DFT results

D03 Cu3Al, -1.5% strain applied along the [111] axis; PBEsol (remark: without LO-TO splitting); highest optical phonon frequency at Γ 318 1/cm
MgYScPt2 (space group I-4m2); r2SCAN; volume 21 Å³ per atom
YZnGa3 intermetallic (space group I4mm); PBEsol (remark: without LO-TO splitting); highest optical phonon frequency at Γ 272 1/cm
LuZnPO (space group R-3m), -1.6% uniaxial strain along [1-100]; MACE-MPA-0 (machine-learned potential); energy relative to the unstrained structure 1.956 meV/atom; uniaxial stress (tension positive) -2.451 GPa
elpasolite cesium lithium yttrium bromide; PBEsol; volume 33 Å³ per atom
BaSrCo2Ga2Sn4 (space group Amm2), in the unit cell of BaSrPt2Ga2Sn4; PBEsol+DMFT; max. long-lived d moment (PM state) 0.275 μB; max. d-shell μ_inst 1.401 μB; quasiparticle mass enhancement 1/Z 1.296
Ga2TeS5 (space group P1); evGW@r2SCAN; calculated band gap 3.4 eV
Cu2Ga2Se3S (space group C2); HSEsol; harmonic average of the effective mass of holes over crystal directions 0.317 m₀; Hill shear modulus 34.47 GPa; E_Hill 89.95 GPa; maximum phonon frequency at Γ (simulation cell) 346.5 1/cm; E_mix (ref. CuGaSe2 and CuGaS2, both I-42d) 4.145 meV/atom; Poisson's ratio (Voigt–Reuss–Hill average) 0.304
cesium thallium indium chloride (CsTlIn2Cl4) (space group P2/m); vdW-DF2 (remark: doubtful); harmonic average of the effective mass of holes over crystal directions 1.454 m₀
HfPd3 intermetallic (space group Pm-3m); optPBE-vdW; volume 16 Å³ per atom; vs observed: HfPd3 (P63/mmc): volume 15.57 Å³/atom (diffraction)
Ge2SnTeS3 (space group Cm); LDA; electronic density of states near the Fermi level (within about 0.4 eV) 0.334 states/eV per atom
Al3P2As (space group P-4m2); r2SCAN; lowest zone-center optical phonon frequency (negative if imaginary) 77.29 1/cm; mean κ_lat (T = 300 K) 49.14 W m⁻¹ K⁻¹; in-plane (⊥ c) lattice thermal conductivity at 300 K 57.76 W m⁻¹ K⁻¹; c-axis lattice thermal conductivity at 300 K 31.89 W m⁻¹ K⁻¹; directionally averaged lattice thermal conductivity at 300 K without isotope scattering 49.14 W m⁻¹ K⁻¹
ZnAg5 intermetallic (space group P4/mmm); PBEsol; electronic density of states near the Fermi level (within about 0.2 eV) 0.272 states/eV per atom; free-carrier plasma energy averaged over all directions 8.481 eV; free-carrier plasma energy in the ab plane 8.444 eV; Drude ħω_p (c-axis component) 8.555 eV; orientationally averaged ρλ figure of merit 9.014 10⁻¹⁶ Ω m²; in-plane ρ0 × λ (⊥ c) 8.791 10⁻¹⁶ Ω m²
HgGa4P4Se (space group R3m); PET-MAD-S 1.6 (machine-learned potential); bulk modulus 72 GPa
terbium silver telluride (TbAgTe2) (space group P-421m), at p = 1 GPa; HSEsol; volume 28 Å³ per atom
Pd8CuAu intermetallic (space group Cmmm); HSE06; electronic density of states near the Fermi level (within about 0.4 eV) 0.854 states/eV per atom; maximum phonon frequency at Γ (simulation cell) 213.2 1/cm
lanthanum scandium indium nitride (La2Sc3In2N7) (space group R3m); MACE-MPA-0 (machine-learned potential); volume 14 Å³ per atom
potassium sodium phosphide (KNa2P) (space group Pmmn), (001) in-plane biaxial strain of +0.75%; HSE06; lowest zone-center optical phonon frequency (negative if imaginary) 51.71 1/cm
InGa2SbAs2 (space group Cm); PET-OMAD-S (machine-learned potential); Hill shear modulus 28.46 GPa; E_Hill 72.65 GPa; Poisson's ratio (Voigt–Reuss–Hill average) 0.276; empirically predicted hardness HV 4.298 GPa; polycrystalline P-wave velocity 4.081 km s⁻¹; transverse elastic wave velocity in the polycrystal 2.269 km s⁻¹
LaPbO2Br (space group I4mm), (001) in-plane biaxial strain of -1%; r2SCANh; calculated band gap 4.2 eV
chalcopyrite copper gallium disulfide; SCAN+rVV10; volume 18 Å³ per atom; vs observed: volume 18.72 Å³/atom (diffraction)
α-elemental tin, (110) in-plane biaxial strain of -1%; PET-OMat-S (machine-learned potential); energy relative to the unstrained structure 1.615 meV/atom; mean in-plane stress (negative in compression) -0.725 GPa
NbRuAl intermetallic (space group P-6m2); PET-OMAD-S (machine-learned potential); volume 15 Å³ per atom
V2Nb2CN3 (space group P4mm); BLYP; electronic density of states near the Fermi level (within about 0.2 eV) 0.756 states/eV per atom
ScPO4 (scandium orthophosphate) (space group P21/c); MGGAC; electron band mass 1.52 m₀
Mo2CuNi (space group Pmm2); PET-OMat-S (machine-learned potential); lowest zone-center optical phonon frequency (negative if imaginary) 46.79 1/cm
Ge3Si6C (space group Cm), -3% strain applied along the [001] axis; MACE-MPA-0 (machine-learned potential); volume 19 Å³ per atom
YGaAl2 intermetallic (space group P4/mmm); HSE06; calculated band gap 0.0 eV
LiFeTi2O6 (space group R3); r2SCAN+rVV10 (remark: not the ground state); harmonic average of the effective mass of holes over crystal directions 2.018 m₀; largest local magnetic moment (spin contribution) 4.013 μB
In3AlSbP3 (space group Pmm2); LDA; calculated band gap 0.5 eV
sodium lithium oxide (Na7LiO4) (space group Imm2); HSE06; volume 15 Å³ per atom
Hg2Zn4S3Se3 (space group P3m1), -1% strain applied along the [0001] axis; vdW-DF3-opt2; energy relative to the unstrained structure 0.760 meV/atom; uniaxial stress (tension positive) -0.867 GPa